GaB3N4 in Imm2, under an applied pressure of 3 GPa by GFN1-xTB (tight binding) => mean atomic volume 10.1 Å³ per atom
8H-ZnS by LDA => mean atomic volume 19.0 Å³ per atom; vs experiment: volume 19.71 Å³/atom (8-layer polytype, diffraction)
Sn3Ge2SiN8 in Pm, biaxial ε∥ = +1%, (001) plane by r²SCAN => mean atomic volume 14.2 Å³ per atom
SnSi3 in R3m by WC => mean atomic volume 23.3 Å³ per atom
Pb2SbNbO6 in Amm2 by GGA-PBEsol => mean atomic volume 15.6 Å³ per atom
ZnHgSeTe in Pmm2, biaxial ε∥ = +1.5%, (001) plane by PET-MAD-S 1.6+D3(BJ) (machine-learned potential) => mean atomic volume 28.6 Å³ per atom
Pb2SSe in R-3m by LDA => mean atomic volume 26.8 Å³ per atom
ZrWN2 in P-6 by PET-OMat-S (machine-learned potential) => mean atomic volume 11.9 Å³ per atom
HfTiMo2 in P2/m, under an applied pressure of 1.5 GPa by r²SCAN => mean atomic volume 16.9 Å³ per atom
GaAl7P8 in Pm by PET-MAD-S 1.6 (machine-learned potential) => mean atomic volume 20.6 Å³ per atom
HgTe in P63/mmc by PBE+D3 => mean atomic volume 28.4 Å³ per atom; vs experiment: HgTe (F-43m): volume 33.85 Å³/atom (diffraction)
ThSb2 in P4/nmm by PET-OMat-S (machine-learned potential) => mean atomic volume 29.9 Å³ per atom; vs experiment: volume 28.97 Å³/atom (diffraction)
Hf3Si3N8 in R3 by GGA-PBE => mean atomic volume 11.8 Å³ per atom
Pt3RuGe2Si2 in Pm by GGA-PBEsol => mean atomic volume 15.1 Å³ per atom
double perovskite Ba2MgWO6 in Fm-3m by GGA-PBE => mean atomic volume 13.7 Å³ per atom; vs experiment: volume 13.35 Å³/atom (diffraction)
GaAlAs2 in P3m1, under an applied pressure of 1 GPa by GFN1-xTB (tight binding) => mean atomic volume 22.5 Å³ per atom
Si5Ge3 in P-43m, biaxial ε∥ = -1%, (110) plane by GGA-PBEsol => mean atomic volume 20.6 Å³ per atom
YInSi2O7 in C2 by SevenNet-l3i5 (machine-learned potential) => mean atomic volume 12.9 Å³ per atom
MgPdZn in Imma by GGA-PBEsol => mean atomic volume 15.9 Å³ per atom
MnFe2Ni in P4/mmm, ε_[001] = -2%, uniaxial by MEAM (force field) => mean atomic volume 11.8 Å³ per atom
In3GaP4 in P3m1 by GFN1-xTB (tight binding) => mean atomic volume 25.4 Å³ per atom
Zr6MnTe2 in P-62m by GGA-PBE (remark: doubtful) => mean atomic volume 21.4 Å³ per atom
TaWMo2N4 in P3m1 by PET-OMat-S (machine-learned potential) => mean atomic volume 10.4 Å³ per atom
TaPtTe4 in P2/m by r2SCAN+D3(BJ) => mean atomic volume 27.5 Å³ per atom